{"formula": "chalcopyrite CdGeAs2", "sg": "I-42d", "xc": "SCAN", "bulk modulus [GPa]": 62, "experiment": "bulk modulus = 70 GPa"}
{"formula": "scheelite hafnium germanate", "xc": "HSEsol", "bulk modulus [GPa]": 253, "experiment": "bulk modulus = 242 GPa"}
{"formula": "CaZn2", "sg": "Imma", "xc": "B3LYP", "bulk modulus [GPa]": 39}
{"formula": "B2 TiCo", "sg": "Pm-3m", "xc": "LDA", "bulk modulus [GPa]": 212, "experiment": "bulk modulus = 154 GPa"}
{"formula": "alpha-chromium metal", "xc": "OFR2", "bulk modulus [GPa]": 156, "experiment": "bulk modulus = 160 GPa (bcc)"}
{"formula": "body-centered orthorhombic beryllium hydride", "xc": "r²SCAN0", "bulk modulus [GPa]": 28}
{"formula": "cadmium chromium selenide spinel", "xc": "RPBE", "bulk modulus [GPa]": 59, "experiment": "bulk modulus = 81 GPa (powder, 300 K, synchrotron XRD in helium)"}
{"formula": "cubic scandium trifluoride", "xc": "GGA-PBEsol", "bulk modulus [GPa]": 96, "experiment": "bulk modulus = 60 GPa (powder, high-pressure diffraction in silicone oil)"}
{"formula": "LaRu4P12", "sg": "Im-3", "xc": "revPBE", "bulk modulus [GPa]": 157, "experiment": "bulk modulus = 172 GPa (powder, high-pressure synchrotron XRD)"}
{"formula": "orthorhombic perovskite lanthanum gallate", "xc": "r²SCAN", "bulk modulus [GPa]": 180, "experiment": "bulk modulus = 172 GPa (isothermal equation of state from diffraction to 2.2 GPa)"}
{"formula": "AlB2-type titanium diboride", "sg": "P6/mmm", "case": "on the r2SCAN structure", "xc": "RPA", "bulk modulus [GPa]": 252, "experiment": "bulk modulus = 244 GPa"}
{"formula": "antifluorite diberyllium boride", "xc": "r²SCAN+D3", "bulk modulus [GPa]": 152, "experiment": "bulk modulus = 126 GPa (ceramic, ultrasonic velocity)"}
{"formula": "pyrochlore yttrium dititanate", "xc": "revPBE", "bulk modulus [GPa]": 176, "experiment": "bulk modulus = 170.7 GPa (single crystal, resonant ultrasound spectroscopy)"}
{"formula": "CsMnBr3", "sg": "P63/mmc", "xc": "revPBE+D3", "remark": "D3 may have made this false", "bulk modulus [GPa]": 14}
{"formula": "DyVO4", "sg": "I41/amd", "xc": "vdW-DF3-opt2", "bulk modulus [GPa]": 141, "experiment": "bulk modulus = 140 GPa (from the elastic constants)"}
{"formula": "orthorhombic indium vanadate", "xc": "RPBE, Reuss's bound, as under hydrostatic pressure", "bulk modulus [GPa]": 70, "experiment": "bulk modulus = 69 GPa (powder, synchrotron X-ray diffraction in a diamond-anvil cell)"}